Relaxed structures from a DFT study of vanadium (V, which isn't a vacancy) on Ga's site in GaAs (F-43m)

They can include metastable forms and reference structures, such as a clean host or a free molecule. Learned potentials proposed many of the starting structures, and made any amorphous part.

A periodic cell (As27Ga26V, charge +2), relaxed in DD-RSH-CAM with forces of up to 0.12 eV/Å left:
54
Lattice="-8.502 0 8.502 0 8.502 8.502 -8.502 8.502 0" pbc="T T T"
Ga -2.846 2.853 0.054
Ga -5.643 5.653 0.05
Ga -5.667 2.849 2.837
Ga -0.051 2.853 2.845
Ga -2.842 5.671 2.843
Ga -5.663 8.493 2.839
Ga -2.865 0.08 2.865
Ga -8.461 5.654 2.859
As -4.251 4.254 4.253
As -7.08 7.098 4.257
As -9.903 9.916 4.276
Ga -5.636 0.081 5.636
Ga -0.048 5.655 5.642
Ga -8.458 2.848 5.66
Ga -2.832 2.848 5.663
Ga -11.323 5.674 5.681
Ga -5.662 5.673 5.658
Ga -8.493 8.495 5.687
Ga -2.839 8.493 5.664
Ga -5.678 11.328 5.679
As -7.091 4.27 7.086
As -9.916 7.089 7.088
As -4.262 7.1 7.078
As -12.723 9.919 7.095
As -7.084 9.92 7.086
As -9.909 12.739 7.093
Ga -5.654 2.853 8.443
Ga -2.861 5.653 8.446
Ga -8.501 5.685 8.501
Ga -11.317 8.498 8.509
Ga -5.686 8.498 8.496
Ga -8.5 11.317 8.504
V -8.491 16.906 8.512
As -15.675 9.867 9.822
As -9.913 4.272 9.915
As -12.742 7.099 9.926
As -7.089 7.089 9.917
As -9.918 9.921 9.919
As -4.277 9.919 9.908
As -12.757 12.745 9.926
As -7.093 12.742 9.915
As -9.933 15.612 9.919
Ga -5.68 5.677 11.322
Ga -8.508 8.5 11.319
Ga -11.326 11.327 11.327
As -9.924 7.1 12.744
As -7.098 9.922 12.73
As -15.578 12.747 12.749
As -12.753 9.938 12.755
As -9.927 12.745 12.758
As -12.751 15.573 12.754
As -12.747 12.745 15.58
As -15.578 15.613 15.58
As -9.816 9.843 15.703
